formula  symmetry  system  functional  remark  computed bandgap [eV]  experiment
Fe$_{2}$Cu$_{3}$MnGe$_{6}$  #12  -  r2SCAN  -  0.00  -
ScNiP  Pnma  -  WC  -  0.00  -
MoTa$_{2}$Ti$_{6}$(11$\bar{2}$0) surface  #147  7.8 Å film  HSE06  -  0.00  -
BaSrMgAs2  Cmc21  (100) surface, 4.5 Å film  HSE06  -  1.46  -
GaZnPdRu(110) surface  #216  4.2 Å film  r2SCAN  -  0.00  -
Co$_{2}$SrN$_{2}$(100) surface  #140  6.0 Å film  HISS  -  1.03  -
Sn$_{2}$AgNi$_{3}$Sb(010) surface  #8  8.2 Å film  PBEsol+DMFT  -  0.00  -
Rh$_{2}$Ti  -  slab model of the (010) surface, about 12 Å thick, with Ta for the outermost Ti  HSE06  -  0.00  -
BiIn$_{2}$Ni$_{2}$  #156  -  HSE06  -  0.00  -
Zr$_{3}$HfO$_{8}$  #6  -  r²SCANh  -  4.37  -
GaAlZn$_{2}$Ag$_{2}$Se$_{6}$  #1  -  HSE06  -  1.31  -
BiLaO$_{3}$  #148  -  HSE03  -  3.78  -
MnK$_{2}$GeF$_{6}$(10$\bar{1}$0) surface  #148  3.5 Å film  HSE12  -  5.19  -
ZnHgCdS$_{3}$  #4  -  HISS  -  2.31  -
HgBeS$_{2}$(11$\bar{2}$0) surface  #160  7.5 Å film  r²SCAN+D4  -  1.97  -
InZnNiPd(110) surface  #216  8.7 Å film  PBEsol  -  0.00  -
CuAu(110) surface  #221  10.8 Å film  r²SCAN+SOC  -  0.00  -
SrB$_{6}$(110) surface  #221  11.8 Å film  r2SCAN  -  0.00  bulk SrB6 (cubic hexaboride (CaB6 type), Pm-3m): band gap = 1.0 eV (20 K, ARPES)
MnMg$_{3}$O$_{4}$(100) surface  #139  6.4 Å film  r2SCAN  not the ground state  0.64  -
Ru$_{3}$Nb$_{2}$TaGeSi$_{2}$  #38  -  N12  -  0.00  -
V8W  I4/mmm  -  r2SCAN  -  0.00  -
TaZr$_{3}$N$_{2}$(010) surface  #63  11.0 Å film  r²SCAN+D3(BJ)-ATM  -  0.00  -
PdTa$_{5}$  #123  -  HISS+SOC  -  0.00  -
MnCu2In  Fm-3m  (110) surface, 6.5 Å film  HSE06  -  0.00  -
ScSH  P-6m2  (11-20) surface, 8.7 Å film  r2SCAN  -  1.87  -
Zr2Ni2Ag  P4/mbm  -  HSE03  -  0.00  -
Ni3Cu5  Cmmm  -  HSE06  -  0.00  -
Mn$_{2}$TaHf(110) surface  #123  6.5 Å film  BEEF-vdW  -  0.00  -
MgBa$_{2}$F$_{6}$  -  slab model of the (100) surface, about 8 Å thick (on the ordered crystal's own axes), with H for the outermost F  HISS  -  4.71  -
CuNaF$_{3}$(001) surface  #62  5.4 Å film  PBEsol+DMFT  -  5.13  -
PtLa$_{2}$As$_{2}$(10$\bar{1}$0) surface  #194  15.0 Å film  r2SCAN  -  0.00  -
Ba$_{2}$CdAsBi(110) surface  #36  9.1 Å film  LDA  -  0.67  -